DFT results

Compound; Space group; Case; Functional; Atomic volume [Å³/atom]; experiment
V4NbB4 (vanadium niobium boride); I4/m, tetragonal; -; GGA-PBEsol; 10.9; -
BiCaBaPO6; R3, rhombohedral; -; HSE; 12.9; -
SrCdO2 (strontium cadmium oxide); P3121, trigonal; -; r2SCAN+D4; 17.8; -
Ca4MgTe5; Immm; -; MS-PBEl; 32.3; -
CuPt-ordered AlGaAs2; -; at 2 GPa; MS2; 22.4; -
LaZnSi (lanthanum zinc silicide); P-6m2, hexagonal; +1% biaxial strain in the (0001) plane; PET-OMAD-S (machine-learned potential); 21.8; -
Sc3In2P4N; Cm, monoclinic; -; r2SCAN+D3(BJ); 18.5; -
In3GaP3As; R3m; -; SOGGA; 24.5; -
intermetallic LaAg2Sn2; I4/mmm, tetragonal; -; GGA-PBEsol; 23.8; -
HfRu2Si2 (hafnium ruthenium silicide); I4/mmm, tetragonal; -; r²SCAN; 15.3; -
Al3InN3As; R3m, rhombohedral; -; HSE; 14.2; -
YRhGe3; I4mm; -; MS2; 18.7; -
SrPbSn2O6; R3; -; SevenNet-0 (machine-learned potential); 15.6; -
silver zinc phosphate; I-4, tetragonal; +1.6% biaxial strain in the (001) plane; HSE; 14.6; unstrained AgZnPO4 (P21/c): volume 14.08 Å³/atom (296 K, diffraction)
Cd3ZnSeTe3; Pmm2; -; PET-OMAD-S (machine-learned potential); 31.1; -
YSbSe; I4/mmm, tetragonal; -; r2SCAN-L; 25.4; -